At the DFT (PBEsol) level, LaFe$_{2}$BiO$_{6}$ (space group R32) shows an average volume per atom of 11.2 Å^3/atom.

At the PET-MAD-S 1.6 (machine-learned potential) level, Cu$_{2}$AuAl (space group F-43m) shows an elastic stiffness c11 of 133.6 GPa, an elastic stiffness c12 of 135.2 GPa and an elastic stiffness c44 of 78.67 GPa.

At the DFT (PBE) level, Al$_{2}$Rh (space group P4/mmm) (strained +4.5% in shear between [100] and [001]) shows a min. optical phonon freq. at Γ (imag. as negative) of 167.9 cm^-1.

Experiment gives SrS (Fm-3m) at ambient pressure a volume of 27.27 Å³/atom (diffraction). According to DFT (PBE), NaCl-type strontium monosulfide (under an applied pressure of 1.5 GPa) has an average volume per atom of 27.0 Å^3/atom.

According to PBE+rVV10L, TiSTe (space group P3m1) (remark: doubtful) has a N(E) within ~0.2 eV of E$_{F}$ of 0.429 states/eV per atom.

At the DFT (LDA) level, TaCo2 (space group Fd-3m) (-0.5% biaxial strain in the (111) plane) shows a magnetic moment of 0.14 μB/atom.

At the DFT (PBEsol) level, ordered Cd$_{0.25}$Zn$_{0.75}$S (space group P3m1) (ε$_{biax}$ = +1.5% in the (0001) plane) shows a m$_{e}$* of 0.15 m₀.

As measured, HgTe (F-43m) has a longitudinal speed of sound of 2.76 km/s (298 K) and a Debye temperature of 147 K. At the MACE-MPA-0 (machine-learned potential) level, zinc-blende mercury(II) telluride shows a speed of sound (longitudinal, polycrystalline) of 2.796 km/s, a speed of sound (shear waves, polycrystal) of 1.406 km/s and a θ$_{D}$^el of 140.8 K.